MS-PBEl gives Ba2Sr3Pd (space group Immm) (remark: doubtful: it includes the strain energy of another functional's geometry) an energy of formation of -0.19 eV/atom. SCAN predicts that WC-type MoP has a volume of 14.3 Å³/atom. Measurements on MoP (P-6m2) find a volume of 14.35 Å³/atom (diffraction). DFT (PBEsol) predicts that trigonal MgZnS₂ (space group P3m1) (m/n superlattice, m = 3, n = 3) has a hole mass (harmonic mean over directions) of 0.578 m_e, a shear modulus (Hill average) of 23.28 GPa, a Young's modulus (Hill average) of 62.60 GPa, a Poisson's ratio (Hill average) of 0.344, a longitudinal speed of sound in a polycrystal of 5.655 km/s and a transverse speed of sound in a polycrystal of 2.757 km/s. DFT-LDA gives tetragonal Fe₂CuCo₂NiGa₂ (space group P4̄m2) a net moment of 0.96 μB/atom. HSE12s gives tetragonal Eu₄As₂O (space group I4/mmm) (remark: doubtful) a calculated band gap of 0.67 eV. HSE06 hybrid DFT gives trigonal HfZrNi₂Cu₂Al₂ (space group P3̄m1) (m/n superlattice, m = 2, n = 2) a volume of 14.8 Å³/atom. PET-MAD-S 1.6 (machine-learned potential) gives CVMo (space group P3m1) (3 + 3 superlattice) an energy of formation of -0.34 eV/atom. HSE06 hybrid DFT gives monoclinic HfNbSi₂C₄ (space group Pm) (m/n superlattice, m = 1, n = 1) a calculated band gap of 0.00 eV. SevenNet-0 (machine-learned potential) predicts that orthorhombic Ti₂FeCoNi₂GaAl (space group Pmm2) (m/n superlattice, m = 1, n = 1) has an elastic Debye temperature of 304.3 K. SevenNet-l3i5 (machine-learned potential) gives B1 VC an energy of formation of -0.47 eV/atom. In experiments on VC (Fm-3m), the formation enthalpy is -100.83 kJ/mol (298 K). MVS gives rhombohedral Ta₄Nb₂Mo₃W₃ (space group R3̄m) (m/n superlattice, m = 2, n = 2) a density of states within about 0.4 eV of the Fermi level of 0.573 states/eV per atom. DFT (PBEsol) gives rock-salt ZrC (space group Fm-3m) a volume of 12.7 Å³/atom. In experiments on it, the volume is 12.98 Å³/atom (298 K, diffraction). DFT (PBEsol) gives tetragonal PtAg₅ (space group P4/mmm) a density of states within about 0.4 eV of the Fermi level of 0.360 states/eV per atom. r2SCAN+D3(BJ) gives a two-dimensional crystal of InGaSe₂ (two monolayers in the same orientation, selenium above selenium) a lattice constant a of 3.874 Å, a mean distance to the nearest neighbour of 2.555 Å, a height between the outermost atoms of 14.03 Å and a spacing of the two layers' centres of 8.953 Å. DFT (PBEsol) predicts that eta-AuSn₄ (space group Ccce) has a volume of 24.9 Å³/atom. Measurements on AuSn4 (Aea2) find a volume of 24.84 Å³/atom (diffraction). DFT (PBEsol) gives monoclinic Ni₂ZrTi (space group C2/m) (m/n superlattice, m = 2, n = 2) an energy of formation of -0.41 eV/atom. TASK predicts that In4P2AsSb (space group I-4) has a mean electron mass of 0.06 m_e. BEEF-vdW predicts that a two-dimensional crystal of Mn₂Ga₂Se₅ (two monolayers in the same orientation, selenium above selenium) has a net moment of 1.08 μB/atom. PET-OMat-S (machine-learned potential) predicts that orthorhombic RhPt₂Ga₂ (space group Cmmm) has a volume of 15.3 Å³/atom. TPSS predicts that tetragonal MgTaAu₂ (space group P4/mmm) has an energy of formation of -0.25 eV/atom. DFT (PBEsol) predicts that tetragonal Ca₂MoSeO₈ (space group I4̄) (m/n superlattice, m = 1, n = 1) (remark: doubtful) has a mean electron mass of 5.54 m_e. LDA+SOC predicts that hexagonal MnB₂ (space group P6/mmm) (remark: not the ground state) has a density of states within about 0.4 eV of the Fermi level of 0.407 states/eV per atom, a largest spin moment on one atom of 1.607 μB and a largest orbital moment on one atom, in size of 0.002 μB. In experiments on it, the ordered moment is 2.6 μB (powder, for Mn, neutron diffraction). TPSS predicts that hexagonal Ti₂Sb (space group P6₃/mmc) has a calculated band gap of 0.00 eV. mBJ gives orthorhombic PbSn₂S₂Te (space group Cmc2₁) a hole mass (harmonic mean over directions) of 0.304 m_e.